wurtzite zinc sulfide (No. 186), Cl(S) defect, 1 in every 18 substituted by revPBE -> calculated largest Eg near the Fermi energy 2.094 eV, calculated highest occupied to lowest unoccupied eigenvalue gap 0.000 eV [lab value: undoped ZnS (2H, P63mc): band gap 3.91 eV (2 K, gap at Gamma)]
Ga4Te3S (No. 156), As(Te) defect (site 3 of 3), doped with 16.7% arsenic by PBE+D3(BJ) (remark: doubtful) -> total magnetic moment per cell 0.103 μ_B, largest on-site spin moment 0.035 μ_B
BiSbSeTe2 (No. 160), ultrathin sheet, N = 2 layers by revPBE+D3(BJ) -> cleaving energy 0.68 J m-2
α-HGaO2 (Pnma), (010) surface, 6.0 Å film by PBEsol -> film thickness measured between the outermost atomic centers 5.015 Å, minimum distance between any two atoms 1.038 Å
MgAl3B8 (Pmmm), neutral B vacancy (site 3 of 3), 48-atom cell, from the pure elements by r2SCAN -> defect formation enthalpy ΔHf 2.98 eV
IrTaSi (No. 62), Ru(Ir) defect, 1 in every 8 substituted by PBEsol -> unit cell dimension a 6.359 Å, unit-cell edge length b 3.784 Å, cell length c 7.245 Å, mean dopant–neighbour distance over the 4 closest atoms 2.387 Å, relative change in mean atomic volume -0.117 %
rock-salt scandium monocarbide(001) slab (No. 225), d_slab = 18.5 Å by WC -> near-Fermi-level density of states (DOS, window half-width ≈ 0.2 eV) 0.763 states/eV per atom
GaCu2Sr(11-20) slab (No. 166), d_slab = 6.3 Å by PBE+D4 -> E_vac − EF 3.49 eV
Al2GaInO6 (No. 8) by HSE06@PBE -> calculated band gap 4.48 eV
InSb3Te6 (No. 8) by PET-OMat-S (machine-learned potential) (remark: doubtful: it includes the strain energy of another functional's geometry) -> enthalpy of formation -0.14 eV/atom
TiZrSi4(110) slab (No. 22), d_slab = 6.4 Å by LDA -> near-Fermi-level density of states (DOS, window half-width ≈ 0.2 eV) 0.552 states/eV per atom
PbSiCSn (No. 8) by PBE (remark: doubtful) -> near-Fermi-level density of states (DOS, window half-width ≈ 0.4 eV) 0.332 states/eV per atom
TiCoSi4 (Amm2), (010) surface, 5.2 Å film by LDA (remark: doubtful: the cell's symmetry or starting geometry may have kept it from a lower structure) -> E_vac − EF 4.67 eV
WNbO4, slab cut parallel to the (100) plane, t_film ≈ 11 Å, surface ∥ parent {110}_tet by r2SCAN -> E_vac − EF 4.54 eV
cubic BAs (F-43m) by PET-OMat-S+D3(BJ) (machine-learned potential) -> average volume per atom 13.6 A^3/atom [lab value: volume 13.63 Å³/atom (diffraction)]
NaLiY2S4 (C2/m), Hf substituting for Y, 25% Hf by PBEsol -> unit cell dimension a 12.90 Å, unit-cell edge length b 3.816 Å, cell length c 6.613 Å, mean dopant–neighbour distance over the 6 closest atoms 2.582 Å, relative change in mean atomic volume -3.831 %